First-principles data

rock-salt AlAs (Fm-3m) by PET-OMat-S (machine-learned potential) → cell volume per atom 18.7 Å3/atom [measured: AlAs (F-43m): volume 22.67 Å³/atom (diffraction)]
CuAu-type In0.5Ga0.5P by PBE0 → calculated energy band gap 2.26 eV [measured: In0.5Ga0.5P (phase not stated): band gap 1.8 eV]
Cd2SbTaAs4 (Pmm2, no. 25) by revTPSS → cell volume per atom 28.2 Å3/atom
GaBP2 (R3m, no. 160), biaxially strained by -1.6% in the (0001) plane by PET-OMat-S (machine-learned potential) → cell volume per atom 15.6 Å3/atom
MgGeO3 (R32, no. 155), +2.4% (0001) biaxial strain, out-of-plane dimension fixed by GGA-PBEsol → ⟨σ∥⟩ (tension positive) 9.734 GPa
Co2ZrSnH6 (Amm2, no. 38), ferromagnetically ordered by r²SCAN → D(E) averaged from about 0.2 eV below to about 0.2 eV above EF 0.159 states/eV per atom, spin polarization ratio near the Fermi energy 38.14 %
MgSnSe2 (P4/mmm, no. 123) by r2SCAN+rVV10 → formation energy -0.87 eV per atom
ZnS (P63/mmc) by GGA-PBEsol → E − E(P3m1) 289.1 meV/atom
NbMo (Cmmm) by GGA-PBE → wavenumber of the lowest-lying optical phonon at the Brillouin zone centre (negative if imaginary) 190.1 cm-1
ordered Hf0.25Ti0.75Si (Pm, no. 6) by GGA-PBEsol → D(E) averaged from about 0.2 eV below to about 0.2 eV above EF 0.293 states/eV per atom
Nb5MoC3O3 (P3m1, no. 156), lattice fixed to that of Nb5MoC3N3 by GGA-PBEsol → D(E) averaged from about 0.4 eV below to about 0.4 eV above EF 0.481 states/eV per atom
ordered Sc0.5In0.5N (P3m1, no. 156) by GGA-PBE (remark: doubtful) → mh* (harmonic average over directions) 0.550 m₀